Simulation summary

B4 magnesium oxide was studied in HSE, where its calculated Eg equals 5.09 eV. When MgO (rock-salt, Fm-3m) is measured, the band gap is 7.8 eV (approximate).
Within PBE0, In2S3 in R-3c (+2.4% biaxial strain in the (0001) plane) (remark: doubtful: the step to a band edge, which was taken from another method's bands, may not hold here) is found to have a calculated Eg of 1.59 eV. Measurements on unstrained In2S3 (β, I41/amd) find a band gap of 2.0 eV.
SnGeSi2O8 in Pm was studied in GGA-PBE, where its calculated Eg equals 1.70 eV.
Within GGA-PBE, Pb4SiGe3 in Pm is found to have a calculated Eg of 0.00 eV.
Li3AsO4 (lithium arsenate) in I4/mmm was studied in GGA-PBEsol (remark: doubtful), where its calculated Eg equals 1.42 eV.
Within HSE, GeSi2O6 in C222 (at 3 GPa) is found to have a calculated Eg of 6.67 eV.
CsLiSO in P3m1 was studied in GW (G0W0 from PBE), where its calculated Eg equals 2.44 eV.
Tl5Sb4Bi in Cm (at the lattice parameters of In5Sb4Bi) was studied in HSE, where its calculated Eg equals 0.00 eV.
Within HSE, chalcopyrite copper aluminum disulfide is found to have a calculated Eg of 2.67 eV. In the lab, CuAlS2 (I-42d) shows a band gap of 3.46 eV.
Ga2AlNAs2 in P3m1 (-0.75% biaxial strain in the (0001) plane) was studied in TPSS, where its calculated Eg equals 0.00 eV.
Hf4Sn2SiGeO16 in P-4m2 (uniaxially strained by -0.8% along [110]) was studied in BLYP, where its calculated Eg equals 3.35 eV.
Within GGA-PBEsol, Y2ScGaN4 in R3m (at the lattice parameters of Y2ScInN4) is found to have a calculated Eg of 0.63 eV.